First-principles data

DFT (PBE) predicts that the (11-20) surface plane of TaNbCN (space group R3m) (7.8 Å film) (remark: doubtful: it includes the strain energy of another functional's geometry) has a surface energy of 2.8 J/m².
Experiment gives Bi2Se3 (R-3m) a volume of 28.38 Å³/atom (diffraction). PET-OMat-S+D3(BJ) (machine-learned potential) gives paraguanajuatite (bismuth selenide) a volume of 28 Å³ per atom.
r2SCAN+D3(BJ) gives a sheet of gamma-InSe (space group R3m) (2 layers) a cleavage energy of 0.3 J/m².
SevenNet-0+D3(BJ) (machine-learned potential) gives ordered Hf0.5Ti0.5Cl4 (space group P-1) a shear modulus (Hill average) of 7.05 GPa, a Young's modulus (Hill average) of 17.90 GPa, a highest zone-centre vibration of the computed cell of 392.6 cm⁻¹ and a Poisson's ratio (Hill average) of 0.269.
PET-OMat-S (machine-learned potential) predicts that InNbO3 (space group R3m) has a volume of 14 Å³ per atom.
r2SCAN+rVV10 predicts that the (100) surface plane of CaPd2P2 (space group I4/mmm) (6.2 Å film) (remark: doubtful) has a density of states within about 0.2 eV of the Fermi level of 0.364 states/eV per atom.
Measurements on GaAs (F-43m) find an ionisation energy of 5.5 eV (photoemission threshold). DFT (PBEsol) predicts that the (10-10) surface plane of WZ gallium arsenide (6.9 Å film) has an ionization potential of 5.0 eV.
In experiments on VSi2 (P6222), the formation enthalpy is -125.52 kJ/mol (298 K). DFT (PBEsol) gives vanadium disilicide (space group Fddd) (remark: doubtful: it includes the strain energy of another functional's geometry) an energy of formation of -0.6 eV per atom.
r2SCAN meta-GGA gives WMoO6 (space group Pm) (remark: doubtful) a hole mass (harmonic mean over directions) of 1.746 m_e.
DFT (PBE) predicts that the (100) surface plane of Ga3PAsSb (space group Imm2) (4.0 Å film) has a surface energy of 0.4 J/m².
MACE-MPA-0+D3(BJ) (machine-learned potential) predicts that ScIn2AlO6 (space group R3) has a bulk modulus of 176 GPa.
DFT (PBEsol) predicts that the (100) surface of D022 TaAl3 (space group I4/mmm) (7.7 Å film) has a surface energy of 2.2 J/m².